Calculated properties

CsNa5As2 [Immm] | BEEF-vdW | ΔE_f: -0.39 eV atom⁻¹
AgLaS [#129] | DFT (r2SCAN) | ΔE_f: -1.18 eV atom⁻¹
C14H10B2Cl4O4 [P-1] | rVV10 | ΔE_f: -0.54 eV atom⁻¹
Hf3ZrBi2P2 [P3m1] | DFT (PBEsol) | ΔE_f: -0.93 eV atom⁻¹
Sc2AgCuS3Te [#8] | MACE-MPA-0+D3(BJ) (machine-learned potential) | ΔE_f: -1.00 eV atom⁻¹
GaMnV [#107] | hybrid DFT (HSE06) (remark: doubtful: it includes the strain energy of another functional's geometry) | ΔE_f: 0.31 eV atom⁻¹
Al2GaPAs2 [Imm2] | MACE-MPA-0 (machine-learned potential) | ΔE_f: -0.48 eV atom⁻¹
NiIrCa [#74] | PET-OMat-S (machine-learned potential) | ΔE_f: -0.38 eV atom⁻¹
Ga2Ni2Se5 [#164] | DFT (LDA) | ΔE_f: -0.40 eV atom⁻¹
ZnPdPt2Mg4 [#166] | SOGGA11 | ΔE_f: -0.66 eV atom⁻¹
ZnAuRhNb [#119] | RPA@r²SCAN (remark: doubtful: it includes the strain energy of another functional's geometry) | ΔE_f: -0.25 eV atom⁻¹
Sn3Ge7Si6 [R3m] | mBEEF (remark: doubtful: it includes the strain energy of another functional's geometry) | ΔE_f: 0.10 eV atom⁻¹
Ag3Ni4Co [#99] | DFT (LDA) (remark: doubtful: it includes the strain energy of another functional's geometry) | ΔE_f: 0.24 eV atom⁻¹
ZnCo2Fe [#225] | BEEF-vdW | ΔE_f: -0.04 eV atom⁻¹
ScP [#194], starting prototype: wurtzite | DFT (PBEsol) | ΔE_f: -1.29 eV atom⁻¹ [observed: ScP (Fm-3m): formation enthalpy -343 kJ/mol, or -1.78 eV/atom (298 K, Knudsen effusion at 1767-2209 K)]
Cu5RuWNb [#25] | MACE-MPA-0 (machine-learned potential) | ΔE_f: 0.27 eV atom⁻¹